At the DFT-PBE level, Sc2AlGaO6 (space group Cm) (+1.2% biaxial strain in the (010) plane) shows a calculated E_g of 2.7 eV.
According to HSE06@PBE, La4S5O (space group Cm) (-3.6% biaxial strain in the (001) plane, other dimensions held) has a calculated E_g of 3.2 eV.
According to DFT-PBE, CSn (space group Cm) has a calculated E_g of 0.0 eV.
In the lab, CuPd (Pm-3m) shows a band gap of 0 eV (metallic, no gap). According to WC, B2 CuPd (space group Pm-3m) has a calculated E_g of 0.0 eV.
According to DFT-PBE, CNbTi (space group P3m1) has a calculated E_g of 0.0 eV.
At the HSE06@PBE level, Ge3Si3N8 (space group C2) (-2% uniaxial strain along [001]) shows a calculated E_g of 4.5 eV.
At the PBEsol+D3 level, As₃In₄Sb (space group Amm2) (biaxial ε_∥ = -4.5%, (001) plane) shows a calculated E_g of 0.0 eV.
Experimentally, unstrained CaO (Fm-3m) has a band gap of 7.03 eV. According to DFT-HSE06, rock-salt CaO (space group Fm-3m) (+3% biaxial strain in the (001) plane) has a calculated E_g of 5.2 eV.
At the DFT (LDA) level, C₂PbSi (space group Pmm2) shows a calculated E_g of 0.0 eV.
In the lab, unstrained B2Ru (orthorhombic layered, puckered boron honeycomb, Pmmn) shows a band gap of 0 eV (metallic, no gap). According to DFT (LDA), B₂Ru (space group Pmmn) (-1.6% strain applied along the [100] axis) has a calculated E_g of 0.0 eV.
According to DFT-PBEsol, Ge₂O₆TiZr (space group Pmm2) (under 3 GPa pressure) has a calculated E_g of 1.4 eV.
According to WC, Ag2Li4BiSb (space group P4/nmm) has a calculated E_g of 0.0 eV.
According to DFT-PBE, Ti2HfCN2 (space group P3m1) (+2% biaxial strain in the (0001) plane) has a calculated E_g of 0.0 eV.
According to DFT (LDA), a sheet of GeSe2 (on the lattice of TiSe2) has a calculated E_g of 0.0 eV.
At the GFN1-xTB (tight binding) level, MoNbSSe₃ (space group P3m1) (remark: doubtful: it relaxed to a cell whose proportions differ from the given one's by over 8%) shows a calculated E_g of 0.0 eV.
According to RPBE, CsF₆Sb (space group R3̄) has a calculated E_g of 4.3 eV.
According to DFT-PBE, GeMo₂Si₇W₂ (space group P4mm) (biaxial ε_∥ = -2.4%, (001) plane) has a calculated E_g of 0.0 eV.
According to DFT-PBEsol, Co₂Ge₂PdRu (space group P6̄m2) (under 10 GPa pressure) has a calculated E_g of 0.0 eV.
According to mBJ, HgMg₂O₃ (space group P3̄m1) has a calculated E_g of 1.8 eV.
At the DFT-PBEsol level, Co2GaAl2 (space group P3m1) shows a calculated E_g of 0.0 eV.
According to DFT-PBEsol, AlGa₂P₃ (space group P3m1) (-1.2% strain applied along the [11̄00] axis) has a calculated E_g of 1.3 eV.
According to DFT-PBE, FeLi₂P₂S₆ (space group P312) (+1.5% biaxial (0001) strain at constant perpendicular cell length) has a calculated E_g of 0.0 eV.
Measurements on SSeZr (P-3m1) find a band gap of 1.46 eV (single crystal, n-type, approximate). According to PBE+D3(BJ), SSeZr (space group P3̄m1) (keeping the SnSSe lattice) has a calculated E_g of 0.5 eV.
According to DFT-r2SCAN, Ruddlesden–Popper Ba₃O₇Zr₂ has a calculated E_g of 3.7 eV.